First-principles data

At the HSE06+D3 level, In₂TeSe (Cm, No. 8) (uniaxial strain ε = +1% along [010]) shows a calculated band gap Eg of 1.13 eV.

At the DFT-r2SCAN level, AlAg₂Zn₂ (I4/mmm, No. 139) shows a theoretical density of 7.833 g cm⁻³, an average nearest-neighbour interatomic distance of 2.780 angstrom, an a-axis lattice constant of 2.817 angstrom, a unit-cell parameter c of 19.96 angstrom and an avg. NN distance at the Zn site (13 neighbors) of 2.875 angstrom.

According to DFT-HSE06, BaPdAlGa (R3m) has a Debye temperature from elastic constants of 226.8 K.

At the GAM level, SrMgPt2Sn (I-4m2) shows a formation energy from the elements of -0.46 eV per atom.

According to DFT-PBEsol, AlSc₂LuN₄ (R3m, No. 160) has an incompressibility of 212 GPa.

According to DFT-PBEsol, VGeSi (I4mm) has a cell volume per atom of 13.4 Å3/atom.

In the lab, InCuS2 (I-42d) shows a volume of 21.22 Å³/atom (diffraction). According to WC, InCuS₂ (P3m1, No. 156) has a cell volume per atom of 21.1 Å3/atom.

According to vdW-DF-C09, VSi (P2₁3, No. 198) (remark: without LO-TO splitting) has a highest Γ-point phonon frequency of 480 cm-1.

At the DFT-HSE06 level, Al₂In₃As₄Sb (Imm2, No. 44) shows a calculated smallest direct gap of 0.893 eV and a hole eff. mass (directional harmonic avg.) of 0.144 m₀.

At the PET-MAD-S 1.6 (machine-learned potential) level, Zn₃Mg₂Se₂Te₃ (R3m, No. 160) shows an incompressibility of 46 GPa.

At the MACE-MPA-0 (machine-learned potential) level, Al₂Ga₄PSb₅ (P3m1, No. 156) shows a cell volume per atom of 28.4 Å3/atom.

At the rVV10 level, AsP (P-3m1, No. 164) shows a D(E) averaged from about 0.4 eV below to about 0.4 eV above EF of 0.146 states/eV per atom.

At the DFT-PBEsol level, ZnNb₂Ti₃ (Cmmm, No. 65) shows a lowest zone-centre optic mode frequency (negative when imaginary) of 106.2 cm-1.

At the DFT-PBEsol level, Rh₂Ru₄MoTa (P4/mmm, No. 123) shows an elastic tensor component C33 of 445.2 GPa, an elastic tensor component C44 of 233.4 GPa, a polycrystalline Poisson's ratio ν (Hill average) of 0.271, a longitudinal sound velocity vl (polycrystalline) of 6.367 km/s, a transverse acoustic velocity vT in polycrystalline form of 3.567 km/s and a Debye temperature from elastic constants of 490.0 K.

At the PBE0 level, half-Heusler IrTiAs shows a calculated smallest direct gap of 2.205 eV.

At the rVV10 level, Hg4Br5ClI2 (Fmm2) shows an electron effective mass m* of 0.17 m₀.

At the DFT-PBEsol level, AlInPd₂ (P4/mmm, No. 123) shows a cell volume per atom of 15.6 Å3/atom.

At the DFT (LDA) level, Cd4SeTe3 (Pm) (-1.5% biaxial strain in the (001) plane) shows a calculated smallest direct gap of 0.283 eV.

According to DFT-r2SCAN, Ta3NbSb4O4 (P1) has a cell volume per atom of 17.9 Å3/atom.

At the DFT-PBEsol level, ZnNa₂Cl₄ (Cmmm, No. 65) shows a cell volume per atom of 23.6 Å3/atom.

At the WC level, AlAu₂Ce (Fm-3m, No. 225) (remark: doubtful) shows a ⟨vF⟩ of 2.741 10⁵ m/s.

According to DFT-PBEsol, Pt₅PdCo₂ (I4/mmm, No. 139) (under uniaxial strain of +2.4% in the [001] direction, other dimensions fixed) has a lowest zone-centre optic mode frequency (negative when imaginary) of 55.50 cm-1.

At the DFT-r2SCAN level, Al₂Y₂Se (R-3m, No. 166) (in the Y₂Ga₂Se lattice) shows a D(E) averaged from about 0.2 eV below to about 0.2 eV above EF of 0.300 states/eV per atom, a directionally averaged bare plasma frequency of 3.054 eV, an in-plane Drude plasma frequency of 2.914 eV, an unscreened plasma frequency along c of 3.317 eV, a bulk resistivity × MFP, directional mean of 28.48 10⁻¹⁶ Ω m² and a basal-plane ρλ of 30.86 10⁻¹⁶ Ω m².

At the DFT-HSE06 level, TiV₂SiC₄ (P3m1, No. 156) (uniaxial strain ε = +1.5% along [0001]) shows a lowest zone-centre optic mode frequency (negative when imaginary) of 105.5 cm-1.